Calculated properties

MS-B86bl predicts that Sc3As2S [Immm, no. 71] (at 15 GPa) has a volume of 17.5 Å³ per atom. AM05 gives LiSr2AgO4 [P4/mmm, no. 123] (-3% uniaxial strain along [001]) a volume of 13.6 Å³ per atom. r²SCAN0 predicts that RbLiWO4 [I-4] has a volume of 18.5 Å³ per atom. r2SCAN predicts that MgHg4S4Se [R3m, no. 160] (+0.8% biaxial strain in the (0001) plane) has a volume of 26.3 Å³ per atom. Measurements on Ti2Se (Pnnm) find a volume of 16.46 Å³/atom (diffraction). HSE06 gives Ti2Se [P63/mmc, no. 194] a volume of 17.2 Å³ per atom. HSE06 predicts that HgSnSe [Cmme, no. 67] has a volume of 27.9 Å³ per atom. PBEsol gives Sr3PbSe4 [Pmmm, no. 47] a volume of 29.5 Å³ per atom. GFN1-xTB (tight binding) gives SnSiGe2 [R3m] a volume of 25.3 Å³ per atom. SevenNet-0 (machine-learned potential) predicts that Zr2AlN [R-3m, no. 166] has a volume of 16.7 Å³ per atom. BEEF-vdW predicts that Cd4SSe2Te [R3m, no. 160] (+1% biaxial strain in the (10-10) plane) has a volume of 31.4 Å³ per atom. As measured, CdS (P63mc) has a volume of 25.12 Å³/atom (diffraction). PET-OMAD-S (machine-learned potential) predicts that wurtzite cadmium(II) sulfide [P63mc, no. 186] has a volume of 24.8 Å³ per atom. LDA predicts that MgCu3B [Pm-3m, no. 221] has a volume of 12.0 Å³ per atom. Experiment gives unstrained MnAlGe (P4/nmm) a volume of 15.15 Å³/atom (diffraction). PBEsol predicts that Cu2Sb-type manganese aluminum germanide [P4/nmm, no. 129] (-1% biaxial strain in the (110) plane) has a volume of 14.2 Å³ per atom. PET-OMAD-S (machine-learned potential) gives Sc3InBN5 [Imm2, no. 44] a volume of 11.0 Å³ per atom. PET-MAD-S 1.6 (machine-learned potential) gives Zr2NbAu [P4/mmm, no. 123] a volume of 20.1 Å³ per atom. r2SCAN gives Au2Ag3 [C2/m, no. 12] a volume of 17.4 Å³ per atom. PET-MAD-S 1.6 (machine-learned potential) predicts that magnesium gallium selenide [I-42m, no. 121] has a volume of 25.3 Å³ per atom. PBEsol gives CsBrF2 [Pnnm, no. 58] (at 2 GPa) a volume of 23.4 Å³ per atom. PET-OMAD-S (machine-learned potential) predicts that ordered Mg0.5Zn0.5Se [P-4m2, no. 115] (2 + 2 superlattice) has a volume of 24.2 Å³ per atom. SevenNet-0 (machine-learned potential) predicts that ScNi4Ga [Cmmm, no. 65] has a volume of 13.4 Å³ per atom. WC gives LaSc2NC2 [P-3m1, no. 164] a volume of 14.2 Å³ per atom. When TiBr3 (R-3) at ambient pressure is measured, the volume is 28.21 Å³/atom (diffraction). r²SCAN+D3(BJ) predicts that beta-TiBr3 [P63/mcm] (at 2 GPa) has a volume of 25.4 Å³ per atom. r2SCAN predicts that In4BAs2PSb2 [Cm, no. 8] has a volume of 26.8 Å³ per atom. MACE-MPA-0 (machine-learned potential) gives Gd2MnNi2 [Immm, no. 71] (remark: doubtful: it relaxed to a cell whose proportions differ from the given one's by over 8%) a volume of 19.2 Å³ per atom.